6H-SiC (P63mc): theory against experiment

C12. Calculations give 110 GPa with r²SCAN, 113.5 GPa with PET-OMAD-S (machine-learned potential), 110.6 GPa with PBE+D3, 136.5 GPa with MACE-MPA-0 (machine-learned potential), 114.6 GPa with PBEsol, 105.3 GPa with PBE, 102.8 GPa with revPBE, 105.2 GPa with PET-OMat-S (machine-learned potential), 116.8 GPa with HSE06, 123.4 GPa with Tersoff (force field) and 125.5 GPa with GFN1-xTB (tight binding). In the lab it is 92 GPa (6H, 70 to 300 K), 111 GPa (6-layer polytype, single crystal, 300 K) and 95 GPa (6H, single crystal).

Poisson's ratio. Calculations give 0.158 with revPBE, 0.171 with PBEsol, 0.162 with rev-vdW-DF2, 0.228 with GFN1-xTB (tight binding), 0.203 with MACE-MPA-0 (machine-learned potential), 0.165 with HSE06, 0.18 with Tersoff (force field), 0.167 with PBE+D3, 0.176 with PET-OMAD-S (machine-learned potential) and 0.157 with r²SCAN. Experiment gives 0.17 (6H).

Bulk modulus. Calculations give 227.7 GPa with r²SCAN, 212.1 GPa with PET-OMat-S (machine-learned potential), 219.2 GPa with PBE+D3, 215.1 GPa with rev-vdW-DF2, 212.8 GPa with PET-OMAD-S (machine-learned potential), 210.4 GPa with revPBE, 224.3 GPa with Tersoff (force field), 218 GPa with MACE-MPA-0 (machine-learned potential), 204.2 GPa with GFN1-xTB (tight binding), 224 GPa with the RPA on the bulk modulus (on r2SCAN's orbitals), 221.6 GPa with PBEsol, 213.1 GPa with PBE and 233.1 GPa with HSE06. Measurements give 218.4 GPa (6H, pressure derivative fixed at 4.19, XRD), 222 GPa (6H, ceramic, representative of fully dense polycrystal) and 215 GPa (6H, single crystal).